With r²SCAN, we obtain for NaHg (Cmcm) a density of states within about 0.2 eV of the Fermi level of 0.354 states/eV per atom. With r²SCAN, we obtain for ZrHfCu (P4/nmm) a density of states within about 0.2 eV of the Fermi level of 0.524 states/eV per atom. With BLYP, we obtain for Ta2GaC MAX phase (P63/mmc) a density of states within about 0.2 eV of the Fermi level of 0.443 states/eV per atom. With PBEsol+D3(BJ), we obtain for η-Sn4Au (Ccce) a density of states within about 0.2 eV of the Fermi level of 0.448 states/eV per atom. With r²SCAN, we obtain for CuSr (P63/mmc) a density of states within about 0.2 eV of the Fermi level of 0.553 states/eV per atom, a shear modulus (Hill average) of 12.12 GPa, a Young's modulus (Hill average) of 31.41 GPa, an elastic constant C11 of 57.82 GPa, an elastic constant C12 of 24.18 GPa and an elastic constant C13 of 9.51 GPa. Calculations on rutile-type CrO2 with BEEF-vdW (remark: not the ground state) yield a density of states within about 0.2 eV of the Fermi level of 0.606 states/eV per atom and a largest spin moment on one atom of 1.868 μB. Calculations on Ag3Cd (P63/mmc) with r²SCAN yield a density of states within about 0.2 eV of the Fermi level of 0.241 states/eV per atom. Calculations on CuAg9 (C2/m) (+2% axial strain in the [001] direction) with GGA-PBEsol yield a density of states within about 0.2 eV of the Fermi level of 0.243 states/eV per atom, an energy relative to the unstrained cell of 1.499 meV/atom and a uniaxial stress, positive in tension of 1.408 GPa. With LDA+U, we obtain for Gd2MnIr4As3 (P-4m2) a density of states within about 0.2 eV of the Fermi level of 0.482 states/eV per atom, a spin polarisation near the Fermi level of 17.26 % and a largest spin moment on one atom of 6.906 μB. With HSE, we obtain for Sc4PtNi2Ga (R-3m) a density of states within about 0.2 eV of the Fermi level of 0.494 states/eV per atom. With MS2, we obtain for TiSe2 (P42/mnm) a density of states within about 0.2 eV of the Fermi level of 0.126 states/eV per atom. With r²SCAN, we obtain for Al2AgS4 (P-42m) (+0.5% equibiaxial strain in (001)) a density of states within about 0.2 eV of the Fermi level of 0.628 states/eV per atom, an energy relative to the unstrained cell of 0.368 meV/atom and a mean in-plane stress, positive in tension of 0.434 GPa. With v2-sregTM, we obtain for Cu2MgBaP2 (P-3m1) (-3% equibiaxial strain in (10-10)) a density of states within about 0.2 eV of the Fermi level of 0.098 states/eV per atom. With GGA-PBEsol, we obtain for EuC2 (C2/c) a density of states within about 0.2 eV of the Fermi level of 2.096 states/eV per atom, a spin polarisation near the Fermi level of 92.96 %, a shear modulus (Hill average) of 34.55 GPa, a Young's modulus (Hill average) of 87.00 GPa, a largest spin moment on one atom of 6.501 μB and a Poisson's ratio (Hill average) of 0.259. With vdW-DF3-opt1, we obtain for Sn2AuSr (Cmcm) (+1% axial strain in the [100] direction) a density of states within about 0.2 eV of the Fermi level of 0.360 states/eV per atom. Calculations on CoPdO2 delafossite (-1% axial strain in the [0001] direction) with GGA-PBEsol yield a density of states within about 0.2 eV of the Fermi level of 0.158 states/eV per atom, a mean Fermi velocity of 5.381 10⁵ m/s, an energy relative to the unstrained cell of 1.590 meV/atom and a uniaxial stress, positive in tension of -4.820 GPa. With GGA-PBEsol, we obtain for Ga2Cu2Sr (P4/nmm) a density of states within about 0.2 eV of the Fermi level of 0.461 states/eV per atom. Calculations on SnNiMn (P63/mmc) (at the lattice parameters of MnNiGe) with GGA-PBEsol yield a density of states within about 0.2 eV of the Fermi level of 0.600 states/eV per atom, a spin polarisation near the Fermi level of -17.28 %, a largest spin moment on one atom of 2.395 μB, a magnetocrystalline anisotropy (positive for an easy axis) of 0.058 meV/atom, a magnetocrystalline anisotropy per volume (positive for an easy axis) of 0.781 MJ/m³ and an orbital moment of the most magnetic element of 0.019 μB. Calculations on TiSe (Pnma) (-0.8% axial strain in the [001] direction) with GGA-PBEsol yield a density of states within about 0.2 eV of the Fermi level of 0.543 states/eV per atom, an energy relative to the unstrained cell of 0.387 meV/atom and a uniaxial stress, positive in tension of -0.884 GPa. Calculations on Co4Ir3 (Imm2) with GGA-PBEsol (remark: not the ground state) yield a density of states within about 0.2 eV of the Fermi level of 1.335 states/eV per atom, a spin polarisation near the Fermi level of -12.01 % and a largest spin moment on one atom of 1.573 μB. Calculations on BiRuTi6 (Pm-3) (at a pressure of 6 GPa) with GGA-PBEsol (remark: doubtful: the average over energy may be far from the value at the Fermi level itself, and can even change the other way) yield a density of states within about 0.2 eV of the Fermi level of 1.343 states/eV per atom. With DFT-LDA, we obtain for SnMn3 (P63/mmc) (at a pressure of 6 GPa) a density of states within about 0.2 eV of the Fermi level of 1.466 states/eV per atom, a spin polarisation near the Fermi level of 62.26 % and a largest spin moment on one atom of 1.353 μB. In experiments on SnMn3 (P63/mmc) at ambient pressure, the ordered moment is 3 μB (for Mn, by neutron diffraction). Calculations on CoIrSr2Si2 (P-4m2) with r²SCAN yield a density of states within about 0.2 eV of the Fermi level of 0.491 states/eV per atom. Calculations on Li2MoF6 (P312) (-0.5% biaxial strain in the (0001) plane) with WC yield a density of states within about 0.2 eV of the Fermi level of 0.860 states/eV per atom, a spin polarisation near the Fermi level of 100 %, a largest spin moment on one atom of 1.556 μB, an energy relative to the unstrained cell of 0.179 meV/atom and a mean in-plane stress, positive in tension of -0.484 GPa.